Simulation summary

formula & symmetry & system & theory & remark & result & experimental value \\
\hline
MnS4Sc2 & Fd-3m & - & r2SCAN+rVV10 & not the ground state & highest spin moment of any atom 4.364 Bohr magnetons & ordered moment = 5.27 μB (cubic spinel, single crystal, for Mn, 1.38 K, single-crystal neutron diffraction refinement) \\
Ag2AlSc4Zn & R-3m & neutral Ag-on-Zn antisite defect (Ag_{Zn}), relative to the pure elements, supercell of 32 atoms & r2SCAN+SOC & - & E_f 0.2 eV & - \\
Ag2Mg13 & P-1 & substitutional In impurity at the Ag site (In_{Ag}), 1-in-6 replacement & OFR2 & doubtful: it includes the strain energy of another functional's geometry & substitution energy E_sub 0.2 eV & - \\
GeO8Si2Sn & P2 & neutral Si vacancy (V_{Si}) (site 2 of 2), relative to the pure elements, supercell of 24 atoms & LDA & doubtful: it includes the strain energy of another functional's geometry & E_f 14.9 eV & - \\
MgZn2Zr & - & (110) surface slab, slab thickness of about 12 Å & r2SCAN & - & electron work function 4.4 eV & - \\
AgPt2Ru3(010) slab & Cm & slab thickness = 4.1 Å & PET-OMat-S (machine-learned potential) & - & γ_surf 2.1 J m⁻² & - \\
Y3Cu4Si2 & C2/m & neutral Cu vacancy (next to 1 Cu and 2 Si), 27-atom cell, from the pure elements & HSE06 & doubtful: it includes the strain energy of another functional's geometry & E_f 1.3 eV & - \\
CGe3Si3Sn & R3m & substitutional Ga impurity at the Sn site (Ga_{Sn}), 1-in-4 replacement & r2SCAN & - & substitution energy E_sub 0.0 eV & - \\
GeI6Mn2 & P-31m & - & PBEsol+DMFT & not the ground state & largest screened d-shell local moment in the paramagnetic phase 4.875 Bohr magnetons; maximum instantaneous local moment of a d shell 4.888 Bohr magnetons & - \\
BiScTe3 & R3m & - & LDA & - & cell volume per atom 30 Å^3/atom & - \\
CeS2 & P4/nmm & (100) surface, 4.0 Å film & r2SCAN & - & valence band maximum below the vacuum level 7.0 eV & - \\
SeTeW & - & ultrathin sheet & HSE06 & - & DOS near EF (about ±0.4 eV) 0.175 states/eV per atom & - \\
Ge2N2O & Cmc21 & substitutional Re impurity at the Ge site (Re_{Ge}), with 25% rhenium & GW (G0W0 from r2SCAN) & - & theoretical occupied-unoccupied gap 1.312 eV & - \\
tetragonal strontium hafnium oxide & I4/mcm & substitutional H impurity at the O site (H_{O}) (6-fold site), 1-in-18 replacement & HSE06 & doubtful: it includes the strain energy of another functional's geometry & substitution energy E_sub 6.7 eV & - \\
Ti4Co3Pd & R-3m & (11-20) surface, 6.3 Å film & r2SCAN & doubtful & theoretical band gap 0.0 eV & - \\
Ag4CuIn3 & P3m1 & (11-20) surface, 7.7 Å film & SevenNet-0 (machine-learned potential) & - & γ_surf 0.4 J m⁻² & - \\
AgF6KRu & P312 & neutral H interstitial (H_{i}), relative to the pure elements, supercell of 27 atoms & r2SCAN+D3(BJ) & doubtful: it includes the strain energy of another functional's geometry & E_f -0.1 eV & - \\
RuTi2 & P4/mmm & substitutional Ag impurity at the Ru site (Ag_{Ru}), 1-in-8 replacement & OFR2 & doubtful: it includes the strain energy of another functional's geometry & substitution energy E_sub 2.1 eV & - \\
Al2Ru & Fddd & - & PBEsol & - & formation energy from the elements -0.7 eV atom⁻¹ & - \\
GeMnNa2O4 & Pc & neutral Na vacancy (V_{Na}) (site 1 of 2), supercell size: 32 atoms & r2SCAN & - & mean radial displacement of the defect's first coordination shell (positive outward) 0.214 Å; max. displacement of host atoms 0.323 Å & - \\
VP4 (vanadium tetraphosphide) & C2/c & (001) surface, slab thickness = 5.4 Å & MS1 & - & theoretical band gap 0.0 eV & - \\
BaNiO2 & P3121 & - & PBEsol & - & bulk modulus 98 GPa & - \\
Ti2Mo2Rh & I4/mmm & Mn substituting for Mo, 1 in 10 & PBEsol & - & substitution energy E_sub 0.3 eV & - \\
SrCaAl2O5 & Cm & - & r2SCAN & doubtful & hole eff. mass (directional harmonic avg.) 1.368 m0 & - \\
S4Ta3(0001) slab & P63/m & slab thickness = 8.3 Å & r2SCAN & - & γ_surf 1.2 J m⁻² & - \\
C40 TaGe2 & P6422 & - & TM & - & DOS near EF (about ±0.2 eV) 0.362 states/eV per atom & - \\
B-diniobium pentoxide & - & substitutional Y impurity at the Nb site (Y_{Nb}), 1-in-8 replacement & r2SCAN & - & substitution energy E_sub 3.2 eV & - \\
AuCo4Cu3Ni2Pt6 & P1 & - & HSE06 & doubtful: it includes the strain energy of another functional's geometry & formation energy from the elements -0.2 eV atom⁻¹ & - \\
Ca3CoO6Sc & R-3c & substitutional Ni impurity at the Co site (Ni_{Co}), 1-in-4 replacement & SCAN+rVV10 & - & total magnetization of the cell 0.999 Bohr magnetons; highest spin moment of any atom 0.963 Bohr magnetons & - \\
Cs2TaBr3ClI2 & Fmm2 & - & HSE12s & doubtful: a missing or small moment may come from starting with too little spin, or none & DOS near EF (about ±0.4 eV) 0.338 states/eV per atom & - \\
LaYGeSe & R3m & - & PBEsol & without LO-TO splitting & top zone-centre optical mode 190 cm-1 & - \\
As2Fe4Sc(001) slab & P42/mnm & slab thickness = 9.3 Å & HSE06 & - & theoretical band gap 0.0 eV & - \\